We ran RPBE on cubic Pd2CoNi (space group Fm-3m, no. 225) (P = 6 GPa) and found that its D(E) averaged from about 0.2 eV below to about 0.2 eV above E_F is 1.165 states/eV per atom, its Fermi-surface average of v_F is 2.552 10⁵ m/s, its electron spin polarization in an energy window around E_F is -75.15 % and its largest atomic spin magnetic moment is 2.136 μB. When cubic Pt4Mn3Al (space group Im-3m, no. 229) is calculated with PBEsol (remark: not the ground state), the lowest zone-center optical phonon frequency (negative if imaginary) is 38.88 cm^-1. We ran bond-order (force field) on sphalerite ZnTe (+1.5% (001) biaxial strain, out-of-plane dimension fixed) and found that its strain energy E_s is 4.540 meV per atom and its direction-averaged in-plane stress σ_ip (positive for tension) is 1.681 GPa. When monoclinic InGaP2 (space group Cm, no. 8) (uniaxially strained by -0.75% along [100]) is calculated with PBE, the calculated energy band gap is 0.77 eV. As measured, unstrained InGaP2 (alloy, F-43m) has a band gap of 1.9 eV (295 K). When defect chalcopyrite ZnIn2Te4 is calculated with LDA, the cell volume per atom is 31.7 Å³ per atom. We ran PET-OMAD-S (machine-learned potential) on trigonal Cd3Zn3S4Se2 (space group P3m1, no. 156) and found that its cell volume per atom is 23.0 Å³ per atom. We ran PET-OMat-S+D3(BJ) (machine-learned potential) on trigonal ZrPCl (space group P3m1, no. 156) (-1.6% biaxial strain parallel to (0001)) and found that its strain energy E_s is 4.474 meV per atom and its direction-averaged in-plane stress σ_ip (positive for tension) is -2.095 GPa. We ran RPBE on NH4CdCl3-type RbPbI3 and found that its electron effective mass m* is 0.50 m₀.